Computed values

Calculations on intermetallic MgZnGa [No. 107] with WC yield a formation enthalpy of 0.0 eV per atom.

Calculations on the lanthanum rhodium iridium arsenide La2Rh4IrAs3 [No. 115] with MACE-MPA-0 (machine-learned potential) yield a lowest zone-center optical phonon frequency (negative if imaginary) of -35.48 cm^-1.

With rigid-ion Morse (force field), we obtain for Sr4Ti3O10 [I4/mmm] (at 6 GPa) a volume per atom of 12 Å³ per atom.

With PBEsol, we obtain for the potassium calcium hydride K2CaH4 [No. 139] a bulk elastic modulus of 21 GPa.

Calculations on the tantalum hafnium carbide TaHf2C2 [No. 166] with MACE-MPA-0 (machine-learned potential) yield a volume per atom of 14 Å³ per atom.

Calculations on C9H5N [P-1] (at 1.5 GPa) with HSE06+D3(BJ) (remark: doubtful) yield an electron band mass of 2.19 m₀.

Calculations on ordered Li4Sn0.5Ge0.5O4 [No. 38] (sheared by +4.5% between the [010] and [001] axes) with WC yield a calculated minimum direct energy gap of 3.269 eV.

With MACE-MPA-0 (machine-learned potential), we obtain for the silver gallium selenide AgGaSe2 [No. 40] a volume per atom of 26 Å³ per atom. When AgGaSe2 (I-42d) is measured, the volume is 24.42 Å³/atom (diffraction).